First-principles data

ordered ZnSe0.5Te0.5 [P3m1, trigonal] was studied in Stillinger-Weber (force field), where its bulk elastic modulus equals 78 GPa.
Within DFT (PBE), Ag3Pd2 [P4/mmm, tetragonal] is found to have a density of states within about 0.2 eV of the Fermi energy of 0.293 states/eV per atom.
Within SevenNet-l3i5 (machine-learned potential), Cu3Co2 [R-3m, rhombohedral] is found to have a formation enthalpy of 0.02 eV atom⁻¹.
Within mBJ, InSc3O6 [R3, rhombohedral] is found to have a me* of 2.45 m_e.
NbZrPb2O6 [Fm-3m, cubic] was studied in AM05, where its density of states within about 0.2 eV of the Fermi energy equals 0.373 states/eV per atom.
zinc blende BP (-2% uniaxial strain along [110]) was studied in GW (G0W0@PBEsol), where its calculated bandgap energy equals 1.69 eV. Experiment gives unstrained BP (F-43m) a band gap of 2.2 eV (powder, optical spectroscopy).
molysite (FeCl3) [R-3, rhombohedral] was studied in LDA+U, where its maximum local spin moment equals 4.040 μ_B. Experimentally, it has an ordered moment of 4.3 μB (for Fe, at 4.2 K, by neutron diffraction).
Al10CoW [R-3, rhombohedral] was studied in PET-OMat-S (machine-learned potential) (remark: without LO-TO splitting), where its maximum zone-center phonon frequency (no LO-TO splitting) equals 406 cm^-1.
Ge3SiO8 [Immm] (-1.2% uniaxial strain along [100]) was studied in DFT-LDA, where its directional harmonic mean hole mass ⟨1/mh*⟩⁻¹ equals 1.313 m_e, its total energy per atom referenced to zero strain equals 1.964 meV/atom and its uniaxial stress σ (positive in tension) equals -6.070 GPa.
HfTiZr2O8 [P-1] was studied in hybrid DFT (HSE06), where its calculated bandgap energy equals 4.04 eV.
Within MACE-MPA-0 (machine-learned potential), chalcopyrite GaCuSe2 [I-42d, tetragonal] (+1% uniaxial strain along [110]) is found to have a total energy per atom referenced to zero strain of 0.493 meV/atom and a uniaxial stress σ (positive in tension) of 0.693 GPa.
Within DFT-LDA, w-BN [P6_3mc, hexagonal] (remark: without LO-TO splitting) is found to have a maximum zone-center phonon frequency (no LO-TO splitting) of 1133 cm^-1. Experimentally, BN (hexagonal layered (h-BN), P63/mmc) has a highest zone-centre phonon of 1365 cm⁻¹ (powder, Raman spectroscopy).
Within DFT (PBEsol), Pb3NAs [Pnma, orthorhombic] is found to have a ρ_calc of 10.07 g/cm^3, a nearest-neighbor distance averaged over all atoms of 2.601 Å, a unit-cell edge length a of 7.023 Å, a b lattice parameter of 10.36 Å, a cell length c of 6.442 Å and an average Pb-site bond length (2 nearest neighbors) of 2.548 Å.
Within DFT (r2SCAN), MoAl [Cmmm] (+3% uniaxial strain along [100]) (remark: without LO-TO splitting) is found to have a maximum zone-center phonon frequency (no LO-TO splitting) of 361 cm^-1.
Within PET-OMat-S (machine-learned potential), WMo6C7 [Cm] (-2% biaxial strain in the (100) plane) is found to have a volume per atom of 10.1 Å^3/atom.
Within DFT (PBE), Nb2TaHfC4 [C2/m, monoclinic] (-3% biaxial strain in the (001) plane, other dimensions held) is found to have a density of states within about 0.2 eV of the Fermi energy of 0.301 states/eV per atom.